Simulation summary

compound; symmetry; system; experimental value; functional; remark; result
rock-salt indium(III) phosphide; #225; -; InP (F-43m): volume 25.27 Å³/atom (diffraction); r2SCAN meta-GGA; -; volume per atom 21 Å^3/atom
rhombohedral Na4KI5; #166; -; -; SevenNet-0 (machine-learned potential); -; enthalpy of formation -1.4 eV atom⁻¹
tetragonal BaSrIn2Al2Te8; #89; -; -; r2SCAN meta-GGA; -; bulk modulus B0 23 GPa
trigonal CdBi2; #164; -; -; r2SCAN meta-GGA; -; volume per atom 31 Å^3/atom
CrPtGa; P3m1; -; -; MS2; -; "density of states N(E) averaged over approximately EF ± 0.2 eV 0.485 states/eV per atom; spin polarisation in the vicinity of the Fermi level 24.52 %; highest spin magnetic moment among all atomic sites 3.585 μ_B"
Cd4Mg2SeTe5; Cm; -; -; DFT (PBEsol); -; enthalpy of formation -0.6 eV atom⁻¹
MnFe5Pd2; Pmmm; -1% biaxial strain in the (001) plane; -; SevenNet-0 (machine-learned potential); doubtful: it relaxed to a cell whose proportions differ from the given one's by over 8%; "energy relative to the unstrained structure 0.795 meV per atom; avg. in-plane stress (+ = tension) -0.895 GPa"
tetragonal La2ZrN2Se2; #139; -; -; HSE06 hybrid DFT; -; enthalpy of formation -2.0 eV atom⁻¹
tetragonal W8Pt; #139; at 12 GPa; -; DFT (PBEsol); -; density of states N(E) averaged over approximately EF ± 0.2 eV 0.794 states/eV per atom
rhombohedral CaGeC2O6; #148; -; -; MACE-MPA-0 (machine-learned potential); -; wavenumber of the lowest-lying optical phonon at the Brillouin zone centre (negative if imaginary) -110.2 cm⁻¹
Cu2BiAlSe4; I-42m; -; -; DFT (PBEsol); -; volume per atom 24 Å^3/atom
cubic MnCo2Ge; #225; +3% biaxial strain in the (001) plane; unstrained MnCo2Ge (Fm-3m): ordered moment 3.61 μB (for Mn, spin moment, neutron scattering); HSE06 hybrid DFT; -; "density of states N(E) averaged over approximately EF ± 0.2 eV 0.451 states/eV per atom; spin polarisation in the vicinity of the Fermi level -34.08 %; highest spin magnetic moment among all atomic sites 3.784 μ_B"